trigonal Hg₄SSeTe₂ [P3m1]
functional: PET-OMat-S (machine-learned potential)
remark: without LO-TO splitting
highest optical phonon frequency at Γ: 221 1/cm

ZrSi6C7 [R3m]
functional: MACE-MPA-0 (machine-learned potential)
remark: without LO-TO splitting
highest optical phonon frequency at Γ: 853 1/cm

ordered Ge$_{0.25}$Si$_{0.75}$ [P3m1], uniaxial strain ∥ [0001]: -0.8%
functional: MACE-MPA-0 (machine-learned potential)
remark: without LO-TO splitting
highest optical phonon frequency at Γ: 401 1/cm
measured: Ge0.25Si0.75 (diamond-type random alloy, Fd-3m): highest zone-centre phonon 502 cm⁻¹ (film, 300 K, Raman scattering)

ordered Sc$_{0.5}$Al$_{0.5}$N [P3m1], under 20 GPa pressure
functional: PBEsol
remark: without LO-TO splitting
highest optical phonon frequency at Γ: 757 1/cm

ordered Sn$_{0.5}$Ge$_{0.5}$Te$_2$ [Cmmm]
functional: MACE-MPA-0 (machine-learned potential)
remark: doubtful: it relaxed to a cell whose proportions differ from the given one's by over 8%; without LO-TO splitting
highest optical phonon frequency at Γ: 121 1/cm

In$_2$GaAlN$_4$ [P2$_1$], [100]–[010] shear strain: +3%
functional: PET-MAD-S 1.6 (machine-learned potential)
remark: without LO-TO splitting
highest optical phonon frequency at Γ: 716 1/cm

ordered Sn$_{0.5}$Ge$_{0.5}$S [P4/mmm]
functional: PBEsol
remark: without LO-TO splitting
highest optical phonon frequency at Γ: 171 1/cm

SnSb [P4/mmm], +1.5% uniaxial strain along [110]
functional: WC
remark: without LO-TO splitting
highest optical phonon frequency at Γ: 120 1/cm

AlN [P63/mmc], +1.5% uniaxial strain along [11-20]
functional: PBEsol+D3
remark: without LO-TO splitting
highest optical phonon frequency at Γ: 792 1/cm
measured: AlN (F-43m): highest zone-centre phonon 646 cm⁻¹ (film, infrared spectroscopic ellipsometry)

VMoN$_2$ [P$\bar{6}$m2], (0001) biaxial strain, ε$_∥$ = +2%, ε$_⊥$ = 0
functional: PBEsol
remark: without LO-TO splitting
highest optical phonon frequency at Γ: 604 1/cm

ordered Mg$_{0.5}$Zn$_{0.5}$O [P3m1], (0001)-plane biaxial strain: +1.5%
functional: PBE
remark: without LO-TO splitting
highest optical phonon frequency at Γ: 504 1/cm

Ni$_9$Pt$_2$Co [P4/mmm]
functional: MACE-MPA-0 (machine-learned potential)
remark: without LO-TO splitting
highest optical phonon frequency at Γ: 255 1/cm

molybdenum ditelluride, sheet
functional: PBEsol
remark: without LO-TO splitting
highest optical phonon frequency at Γ: 296 1/cm

In2PAs [P3m1], -1.5% uniaxial strain along [0001], other dimensions held
functional: PET-OMat-S (machine-learned potential)
remark: without LO-TO splitting
highest optical phonon frequency at Γ: 294 1/cm

ordered Hf$_{0.5}$Zr$_{0.5}$O$_2$ [P$\bar{4}$m2], under 16 GPa pressure
functional: PBE
remark: without LO-TO splitting
highest optical phonon frequency at Γ: 700 1/cm

SnSi2Ge3 [Imm2]
functional: MACE-MPA-0 (machine-learned potential)
remark: without LO-TO splitting
highest optical phonon frequency at Γ: 297 1/cm